Compound	Symmetry	Case	Method	Remark	Result	experiment
CoTiO3	R-3	-	r2SCAN	-	maximum zone-centre phonon frequency ω<sub>max</sub> of the modelled cell 679.6 cm⁻¹; largest local magnetic moment (spin contribution) 2.530 Bohr magnetons	ordered moment = 3.08 μB (ilmenite, for Co, 1.5 K, neutron powder diffraction)
MnBi2Te4	R-3m	sheet, 2 layers	PBEsol	-	largest local magnetic moment (spin contribution) 4.285 Bohr magnetons	-
NbN	-	(10-10) slab, about 8 Å thick	PBE	-	E<sub>vac</sub> − E<sub>F</sub> 3.57 eV	-
ordered CsPbBr<sub>2.5</sub>Cl<sub>0.5</sub>	No. 139	-	PET-MAD-S 1.6+D3(BJ) (machine-learned potential)	-	atomic volume 40.2 A^3/atom	-
PtSn<sub>4</sub>	No. 68	-	PET-OMAD-S (machine-learned potential)	-	atomic volume 23.4 A^3/atom	volume = 23.39 Å³/atom (diffraction)
Ni<sub>2</sub>TlS<sub>2</sub>	No. 139	substitutional Mn impurity at the Ni site (Mn<sub>Ni</sub>), 1 in 10	MACE-MPA-0 (machine-learned potential)	-	energy of substitution -1.06 eV	-
MgZnO2	R3m	neutral Mg vacancy, 28-atom cell	PBEsol	-	total magnetic moment per cell 2 Bohr magnetons; largest local magnetic moment (spin contribution) 0.381 Bohr magnetons	-
NbSTe	-	2D sheet	LDA	doubtful	E<sub>vac</sub> − E<sub>F</sub> 5.16 eV	-